crystal, space group, case, lab value, method, remark, result
(010)-oriented orthorhombic beryllium silicon nitride surface, Pna21, 8.6 Å thick layer, -, HSE12s, -, calculated energy gap 4.90 eV
(10-11)-oriented Li2TeF6 surface, P-31m, 9.6 Å thick layer, -, HSEsol, -, calculated energy gap 5.35 eV
(110)-oriented Ru2PtCuAl2 surface, P4/mmm, 6.4 Å thick layer, -, vdW-DF-cx, doubtful: it includes the strain energy of another functional's geometry, surface energy 2.34 J m-2
(111)-oriented AuCu3-type TmIn3 surface, -, 5.3 Å thick layer, "bulk TmIn3 (Pm-3m): band gap 0 eV (metallic, no gap)", LDA, -, calculated energy gap 0.00 eV
(10-10)-oriented Cs3Rb2AuBi2 surface, R-3m, 5.5 Å thick layer, -, HISS, -, ionization energy 1.78 eV
ZrIn6, Fm-3m, "neutral H_i, 28-atom simulation cell", -, GGA-PBEsol, -, electronic DOS in a window of about ±0.4 eV centered on the Fermi energy 0.522 states/eV per atom
(10-10)-oriented LaPdPb surface, P-62m, 13.4 Å thick layer, -, vdW-DF3-opt2, -, E_vac − EF 3.25 eV
(100)-oriented CsAc2F7 surface, Cmmm, 15.5 Å thick layer, -, HSE, -, "calculated direct gap Eg,dir 7.439 eV"
(110)-oriented rutile vanadium dioxide surface, P42/mnm, 12.8 Å thick layer, -, vdW-DF2, doubtful: it includes the strain energy of another functional's geometry, surface energy 0.34 J m-2
Pd4Cu5, I4/mmm, -, -, GGA-PBEsol, -, average volume per atom 12.9 Å^3/atom
(010)-oriented Y6NiBr10 surface, P-1, 8.1 Å thick layer, -, r²SCAN+rVV10, -, surface energy 0.21 J m-2
Cs2CrF6, -, "(110) film, about 13 Å thick, with H for the outermost F", -, GGA-PBEsol, doubtful: the smearing may have much effect on the result, EA 5.01 eV
FeSi-type PtAl, -, "Cu_Pt, 1 out of 16", -, r²SCAN, -, electronic DOS in a window of about ±0.4 eV centered on the Fermi energy 0.117 states/eV per atom
zinc-blende cadmium sulfide, -, -, "CdS (P63mc): Young's modulus 42 GPa; CdS (hexagonal, P63mc): shear modulus 15 GPa (polycrystal, 293 K), Poisson's ratio 0.38 (293 K, polycrystal average from single-crystal data)", r²SCAN, -, Voigt–Reuss–Hill shear modulus 17.08 GPa; VRH Young's modulus 46.84 GPa; C11 72.83 GPa; C12 54.40 GPa; C44 25.79 GPa; Voigt-Reuss-Hill Poisson ratio ν_VRH 0.371
(110)-oriented LiTiSi2O6 surface, C2/c, 12.6 Å thick layer, -, HSE, -, calculated energy gap 2.72 eV
BaSrCu2S2F2, P4mm, "neutral V_S (site 2 of 2), 32-atom simulation cell", -, RS-DDH, -, calculated width of the largest electronic gap close to EF 2.742 eV; calculated occupied-unoccupied gap 2.742 eV
Ag5Cu4, P-3m1, "neutral Ag vacancy (site 3 of 3), 36-atom cell", -, HSE, -, electronic DOS in a window of about ±0.4 eV centered on the Fermi energy 0.236 states/eV per atom
orthorhombic iron disilicide, -, -, formation enthalpy -18.6 kcal/mol (298 K), AM05, doubtful: it includes the strain energy of another functional's geometry, heat of formation -0.60 eV/atom
(001)-oriented V2Mo2C3 surface, C2/m, 5.1 Å thick layer, -, r²SCAN, -, E_vac − EF 3.76 eV
Ti3Ru4Zn, R-3m, -, -, GGA-PBEsol, -, heat of formation -0.58 eV/atom
GdCu, -, "(110) slab, approx. thickness 12 Å, In instead of the outermost Cu", -, r²SCAN, -, electronic DOS in a window of about ±0.2 eV centered on the Fermi energy 0.656 states/eV per atom; spin polarisation of the electronic states near the Fermi level 27.05 %; maximum site-projected spin moment 7.366 μB
Sb4Te3, R-3m, "Ir_Sb (3-fold site), 1 out of 16", -, LDA, doubtful: it includes the strain energy of another functional's geometry, substitution energy 1.20 eV
HfCu2Si2, I4/mmm, "Pb_Si, 1 out of 10", -, r²SCAN, -, unit-cell parameter a 3.752 angstrom; lattice parameter c 10.41 angstrom; average of the 5 shortest interatomic distances from the doping site 2.566 angstrom; volume change per atom 4.502 %
Hf3Pd2In3, P-62m, "(10-10) surface, 6.4 Å film", -, AM05, -, electronic DOS in a window of about ±0.2 eV centered on the Fermi energy 0.901 states/eV per atom
(001)-oriented In2Te surface, C2/m, 12.6 Å thick layer, -, HSE, doubtful, E_vac − EF 4.28 eV
(100)-oriented MoSi2-type OsAl2 surface, -, 9.5 Å thick layer, -, TASK, doubtful, E_vac − EF 3.85 eV
(100)-oriented Ni3In surface, I4/mmm, 7.5 Å thick layer, -, BEEF-vdW, -, electronic DOS in a window of about ±0.2 eV centered on the Fermi energy 1.341 states/eV per atom
(101)-oriented LaNi4Si2 surface, I4/mcm, 10.3 Å thick layer, -, r²SCAN+rVV10, -, surface energy 1.89 J m-2
scandium arsenide (ScAs), P63/mmc, -, -, r²SCAN, -, unit-cell parameter a 3.865 angstrom; lattice parameter c 12.93 angstrom
(10-10)-oriented ScZr2N3 surface, P-3m1, 8.3 Å thick layer, -, r²SCAN, -, electronic DOS in a window of about ±0.2 eV centered on the Fermi energy 0.412 states/eV per atom
PbHgSn2Se4, Cccm, -, -, TASK, -, electronic DOS in a window of about ±0.4 eV centered on the Fermi energy 0.248 states/eV per atom
CrAl4, I4/m, -, -, HSE, -, magnetic moment per atom 0.13 Bohr magnetons per atom